Computed values

Within GFN1-xTB (tight binding), SnSi5C6 (P3m1) (remark: without LO-TO splitting) is found to have an ω_max(Γ) of 881 cm^-1. Within LDA, rock-salt RbCl (Fm-3m) (at 4.5 GPa) is found to have an atomic volume of 28.1 Å^3/atom. When RbCl (Fm-3m) at ambient pressure is measured, the volume is 35.60 Å³/atom (diffraction).